Computed values

ScGaF6 [R-3] was studied in r2SCAN meta-GGA, where its static dielectric constant ε0 equals 6.8.

CdSiBr6 [R-3] was studied in SG4 (remark: doubtful), where its static dielectric constant ε0 equals 16.5.

Al2Si2O7 [C2/m] was studied in r2SCAN+D3(BJ)-ATM, where its static dielectric constant ε0 equals 14.7.

Within r2SCAN meta-GGA, KInO2 [P63/mmc] ((11-20) biaxial strain, ε = +2%) is found to have a static dielectric constant ε0 of 10.3.

BaCaBO3F [P-6] was studied in DFT (PBEsol), where its static dielectric constant ε0 equals 14.3.

Ba2CuO2F [R-3m] (+2% biaxial strain in the (0001) plane, other dimensions held) was studied in DFT (PBEsol), where its static dielectric constant ε0 equals 16.4.

Li2Zn2AsP [Cm] was studied in DFT (PBEsol) (remark: doubtful), where its static dielectric constant ε0 equals 21.6.

Within DFT (PBEsol), LuSc3O6 [R3] (using the LaSc3O6 cell parameters) is found to have a static dielectric constant ε0 of 23.4.

Within r2SCAN+D3(BJ)-ATM, YScCu2O2Te2 [P4mm] is found to have a static dielectric constant ε0 of 25.1.

Within r2SCAN meta-GGA, CsRbGa2O4 [I-4] is found to have a static dielectric constant ε0 of 10.1.

Sr2Ga2Al2TeS7 [Cm] (-2.4% uniaxial strain along [100]) was studied in DFT (PBEsol), where its static dielectric constant ε0 equals 9.9.

Within r2SCAN+D3(BJ)-ATM, 10H-zinc monosulfide [P63mc] is found to have a static dielectric constant ε0 of 8.4. Measurements on ZnS (F-43m) find a static permittivity of 8 (polycrystal, hot-pressed, at 8.5-12 GHz).

SrAgSCl [P4/nmm] (+1.2% uniaxial strain along [001]) was studied in r2SCAN meta-GGA, where its static dielectric constant ε0 equals 33.3.

CO2 (carbon dioxide) [I-4m2] was studied in r2SCAN+D3(BJ), where its static dielectric constant ε0 equals 5.9. Experiment gives CO2 (Pa-3) a static permittivity of 2.12 (polycrystal, 96% dense, time-domain reflectometry).

Within DFT (PBEsol), Li3TaSe2Te2 [Cmm2] (uniaxial ε_[010] = +1.5%, ε⊥ = 0) is found to have a static dielectric constant ε0 of 4.8.

Within r2SCAN+D3(BJ), As2TeSeCl2 [P-1] (remark: doubtful) is found to have a static dielectric constant ε0 of 47.6.

SrSc2S4 [I422] (on the lattice of SrAl2S4) was studied in DFT (PBEsol) (remark: doubtful), where its static dielectric constant ε0 equals 11.9.

Within r2SCAN meta-GGA, BeZnTe2 [P-4m2] is found to have a static dielectric constant ε0 of 9.4.

Within r2SCAN meta-GGA, MgGaScSe2Te2 [C2] is found to have a static dielectric constant ε0 of 9.5.

Within DFT (PBEsol), RbNa2TaSe4 [I-42m] (under 2 GPa) is found to have a static dielectric constant ε0 of 9.8.

Zn2SnSiO6 [R3] (+1.2% biaxial strain in the (11-20) plane) was studied in DFT (PBEsol), where its static dielectric constant ε0 equals 18.7.

Within BLYP, MgIn2Te4 (magnesium indium telluride) [P-42m] (remark: doubtful) is found to have a static dielectric constant ε0 of 12.6.

Within BLYP, YAlF6 [Fm-3m] ((001) biaxial strain, ε = -1.5%) is found to have a static dielectric constant ε0 of 5.4.

Within DFT (PBEsol), Lu2AlGaN4 [C2/m] (using the Sc2AlGaN4 cell parameters) (remark: doubtful) is found to have a static dielectric constant ε0 of 29.4.